Calculated properties

Formula	Symmetry	Case	Method	Remark	Result	experimental value
Cd₃Tl	R3̄m	-	MACE-MPA-0 (machine-learned potential)	-	atomic volume 25.5 Å^3/atom	-
LiBiV₂O₇	C2	+1.6% uniaxial strain along [001]	PBEsol	-	hole eff. mass (directional harmonic avg.) 1.344 mₑ; energy relative to the unstrained structure 0.744 meV atom⁻¹; uniaxial stress (+ tensile, − compressive) 1.214 GPa	-
MoAl	P6̄m2	-	LDA	-	density 6.819 g/cm³; mean nearest-neighbour distance 2.725 Å; lattice constant a 2.809 Å; c-axis lattice parameter 4.380 Å; ⟨dNN⟩ (Al site, 12-fold coordination) 2.767 Å	-
sphalerite (zinc sulfide)	-	-3.6% biaxial strain in the (001) plane, other dimensions held	LDA	without LO-TO splitting	highest Γ-point phonon frequency 340 cm^-1	unstrained ZnS (F-43m): highest zone-centre phonon = 277 cm⁻¹ (Raman scattering at room temperature)
CoCuAl	F4̄3m	+1.5% biaxial strain in the (111) plane, other dimensions held	PBE	doubtful	energy relative to the unstrained structure 3.845 meV atom⁻¹	-
AlGaO₃	Cm	-	GW (G0W0@PBE)	-	calculated band-gap energy 5.82 eV	AlGaO3 (alloy, R-3c): band gap = 6.45 eV (film, XPS energy-loss onset)
cesium hexabromoselenate	Fm3̄m	-	HSE06@PBE	-	calculated direct band gap 2.896 eV	-
AlB₃Sb₄	P4̄3m	+6.75% shear strain between [001] and [110]	LDA	-	calculated band-gap energy 0.00 eV	-
Y₂Mn₁₁Co₆C₃	R3̄m	-	PBE	-	lattice constant a 8.554 Å; c-axis lattice parameter 12.36 Å	-
AlInP2	P3m1	-	GFN1-xTB (tight binding)	-	atomic volume 21.6 Å^3/atom	-
AuAgO8Cl2	R3m	-	PBE+D3(BJ)	doubtful	hole eff. mass (directional harmonic avg.) 1.417 mₑ	-
zirconium silicate	P4̄m2	-	GW (G0W0@PBEsol)	-	calculated band-gap energy 3.56 eV	ZrSiO4 (amorphous): band gap = 6.0 eV
dizirconium silicide	R3̄m	-	PBE	-	incompressibility 95 GPa	-
RbAgS	P4/nmm	-	PBEsol	-	density 5.095 g/cm³; mean nearest-neighbour distance 2.874 Å; lattice constant a 4.365 Å; c-axis lattice parameter 7.711 Å; ⟨dNN⟩ (Ag site, 4-fold coordination) 2.671 Å	-
GaAlN₂	Cm	-	PBEsol	-	calculated band-gap energy 2.70 eV	-
Mg2PtO4	Imma	-2.25% uniaxial strain along [001]	PET-MAD-S 1.6 (machine-learned potential)	-	atomic volume 11.0 Å^3/atom	-
Ba3ZrNb2O9	Cmmm	-	SevenNet-0 (machine-learned potential)	-	modulus of rigidity (Hill average) 73.59 GPa; Hill-averaged Young's modulus 190.6 GPa; Hill-averaged Poisson ratio 0.295; longitudinal acoustic velocity (polycrystalline average) 6.346 km s⁻¹; polycrystalline shear wave velocity 3.424 km s⁻¹; Debye temperature derived from elastic moduli 464.6 K	-
wurtzite ZnTe	P63mc	-	BLYP	-	modulus of rigidity (Hill average) 18.43 GPa; Hill-averaged Young's modulus 47.61 GPa; elastic constant C11 67.44 GPa; elastic constant C12 29.12 GPa; elastic constant C13 18.94 GPa	ZnTe (F-43m): shear modulus = 23 GPa (polycrystal, 298 K), Young's modulus = 60 GPa (polycrystal, 298 K)
B₅P₃As₂	R3m	-	PBEsol	-	elastic constant C13 43.38 GPa; elastic constant C33 386.1 GPa; elastic constant C44 134.7 GPa; Hill-averaged Poisson ratio 0.144; empirical Vickers hardness estimate 22.19 GPa; longitudinal acoustic velocity (polycrystalline average) 9.415 km s⁻¹	-
ZrVSe₂Te₂	-	freestanding sheet	LDA	doubtful	E_vac − EF 4.94 eV	-
TiNbGe₂Si₂	C2	+0.5% uniaxial strain along [100]	PBE	-	mean density of states in a window of roughly ±0.2 eV centred on EF 0.275 states/eV per atom	-
MgZn₃O₄	P4̄3m	+1.5% uniaxial strain along [001]	HSE06	-	calculated direct band gap 2.903 eV	MgZn3O4 (alloy, P63mc): band gap = 3.83 eV (film, optical absorption)
As₂Sn₂O₇	Fd3̄m	-	r2SCAN	-	calculated direct band gap 2.711 eV	-
Hf₃TiB₄	Cmmm	at 6 GPa	PBEsol	-	atomic volume 12.8 Å^3/atom	-